| compound | space group | method | theoretical band gap [eV] | experimental value |
|---|---|---|---|---|
| tetragonal SSeSn | I41md | HSE06 | 1.43 | SSeSn (alloy, P-3m1): band gap 1.59 eV (nanostructure, diffuse reflectance) |